Simulation summary

compound & symmetry & measured & theory & remark & result \\
\hline
cubic perovskite caesium cadmium fluoride & - & shear modulus 28.5 GPa (single crystal), C11 107.8 GPa (elastic wave velocities), C12 40.5 GPa (elastic wave velocities), C44 25 GPa (elastic wave velocities) & PBEsol & - & Hill-averaged shear modulus G$_{H}$ 26.69 GPa; polycrystalline Young's modulus (Hill) 70.36 GPa; elastic tensor component C$_{11}$ 113.5 GPa; elastic tensor component C$_{12}$ 39.99 GPa; elastic tensor component C$_{44}$ 21.50 GPa \\
TiNb$_{2}$CN$_{2}$ & P-3m1 & - & MACE-MPA-0 (machine-learned potential) & - & Hill-averaged shear modulus G$_{H}$ 136.3 GPa; polycrystalline Young's modulus (Hill) 354.7 GPa; elastic tensor component C$_{11}$ 462.8 GPa; elastic tensor component C$_{12}$ 208.9 GPa; elastic tensor component C$_{13}$ 219.1 GPa; elastic tensor component C$_{33}$ 449.4 GPa \\
AgCuAl & P3m1 & - & PET-OMat-S (machine-learned potential) & - & Hill-averaged shear modulus G$_{H}$ 32.08 GPa; polycrystalline Young's modulus (Hill) 87.53 GPa; elastic tensor component C$_{11}$ 146.1 GPa; elastic tensor component C$_{12}$ 91.30 GPa; elastic tensor component C$_{13}$ 76.22 GPa; elastic tensor component C$_{33}$ 189.2 GPa \\
lithium scandium oxide & P4$_{1}$2$_{1}$2 & - & rigid-ion Morse (force field) & - & Hill-averaged shear modulus G$_{H}$ 17.31 GPa; polycrystalline Young's modulus (Hill) 48.40 GPa; elastic tensor component C$_{11}$ 85.84 GPa; elastic tensor component C$_{12}$ 74.86 GPa; elastic tensor component C$_{13}$ 67.21 GPa; elastic tensor component C$_{33}$ 128.7 GPa \\
full-Heusler NbFe$_{2}$Al & Fm-3m & - & MACE-MPA-0 (machine-learned potential) & - & Hill-averaged shear modulus G$_{H}$ 127.9 GPa; polycrystalline Young's modulus (Hill) 324.1 GPa; elastic tensor component C$_{11}$ 373.6 GPa; elastic tensor component C$_{12}$ 160.1 GPa; elastic tensor component C$_{44}$ 144.4 GPa; ν$_{VRH}$ 0.267 \\
IrCuAl2 & P4/mmm & - & MACE-MPA-0 (machine-learned potential) & - & Hill-averaged shear modulus G$_{H}$ 68.00 GPa; polycrystalline Young's modulus (Hill) 181.1 GPa; elastic tensor component C$_{11}$ 223.7 GPa; elastic tensor component C$_{12}$ 154.4 GPa; elastic tensor component C$_{13}$ 150.4 GPa; elastic tensor component C$_{33}$ 254.6 GPa \\
cubic palladium diselenide & - & - & SevenNet-0 (machine-learned potential) & - & Hill-averaged shear modulus G$_{H}$ 5.41 GPa; polycrystalline Young's modulus (Hill) 15.85 GPa; elastic tensor component C$_{11}$ 82.88 GPa; elastic tensor component C$_{12}$ 67.78 GPa; elastic tensor component C$_{44}$ 4.32 GPa; ν$_{VRH}$ 0.464 \\
wurtzite mercury(II) sulfide & - & - & PBEsol & doubtful & Hill-averaged shear modulus G$_{H}$ 15.50 GPa; polycrystalline Young's modulus (Hill) 42.81 GPa; elastic tensor component C$_{11}$ 82.31 GPa; elastic tensor component C$_{12}$ 53.23 GPa; elastic tensor component C$_{13}$ 43.61 GPa; elastic tensor component C$_{33}$ 92.79 GPa \\
ordered HgS$_{0.8}$Se$_{0.2}$ & Imm2 & - & Stillinger-Weber (force field) & - & Hill-averaged shear modulus G$_{H}$ 22.99 GPa; polycrystalline Young's modulus (Hill) 61.69 GPa; ν$_{VRH}$ 0.341; v$_{L}$ (polycrystal) 3.493 km s⁻¹; transverse wave speed c$_{T}$ in a polycrystalline solid 1.714 km s⁻¹; θ$_{D}$ from elastic constants 194.3 K \\
BaHgO$_{2}$ & R-3m & - & SevenNet-l3i5 (machine-learned potential) & - & Hill-averaged shear modulus G$_{H}$ 9.09 GPa; polycrystalline Young's modulus (Hill) 25.33 GPa; elastic tensor component C$_{11}$ 50.89 GPa; elastic tensor component C$_{12}$ 21.11 GPa; elastic tensor component C$_{13}$ 32.48 GPa; elastic tensor component C$_{33}$ 112.9 GPa \\
Cd6SSe5 & R3 & - & SevenNet-l3i5 (machine-learned potential) & - & Hill-averaged shear modulus G$_{H}$ 13.85 GPa; polycrystalline Young's modulus (Hill) 37.80 GPa; elastic tensor component C$_{11}$ 65.66 GPa; elastic tensor component C$_{12}$ 39.93 GPa; elastic tensor component C$_{13}$ 33.16 GPa; elastic tensor component C$_{33}$ 75.36 GPa \\
GeSSe & P3m1 & - & PET-MAD-S 1.6+D3(BJ) (machine-learned potential) & - & Hill-averaged shear modulus G$_{H}$ 20.32 GPa; polycrystalline Young's modulus (Hill) 51.95 GPa; elastic tensor component C$_{11}$ 128.1 GPa; elastic tensor component C$_{12}$ 54.39 GPa; elastic tensor component C$_{13}$ 11.81 GPa; elastic tensor component C$_{33}$ 33.16 GPa \\
Pd & Fm-3m & shear modulus 46.1 GPa (fcc), Young's modulus 115 GPa (fcc, 293 K, static), C11 227.1 GPa (single crystal, 300 K), C12 176 GPa (cubic, single crystal), C44 71.6 GPa (single crystal, 298 K) & EAM (force field) & - & Hill-averaged shear modulus G$_{H}$ 37.98 GPa; polycrystalline Young's modulus (Hill) 107.0 GPa; elastic tensor component C$_{11}$ 218.5 GPa; elastic tensor component C$_{12}$ 185.0 GPa; elastic tensor component C$_{44}$ 65.00 GPa \\
TaMo$_{3}$N$_{4}$ & C2/m & - & PET-OMAD-S (machine-learned potential) & - & Hill-averaged shear modulus G$_{H}$ 204.2 GPa; polycrystalline Young's modulus (Hill) 508.8 GPa \\
ZrPtPd$_{2}$Ge$_{2}$ & P2/m & - & PET-OMAD-S (machine-learned potential) & - & Hill-averaged shear modulus G$_{H}$ 22.58 GPa; polycrystalline Young's modulus (Hill) 64.42 GPa \\
zinc-blende ZnS & F-43m & shear modulus 32.3 GPa (sphalerite, isotropic polycrystal average), Young's modulus 74.5 GPa (zinc blende), C11 102 GPa (sphalerite, single crystal, 298 K), C12 65.3 GPa (zincblende, 300 K), C44 43.6 GPa (cubic, single crystal), Poisson's ratio 0.32 (polycrystal, 298 K, multispectral grade, vapor deposited) & MACE-MPA-0 (machine-learned potential) & - & Hill-averaged shear modulus G$_{H}$ 31.00 GPa; polycrystalline Young's modulus (Hill) 81.17 GPa; elastic tensor component C$_{11}$ 93.15 GPa; elastic tensor component C$_{12}$ 59.76 GPa; elastic tensor component C$_{44}$ 46.87 GPa; ν$_{VRH}$ 0.309 \\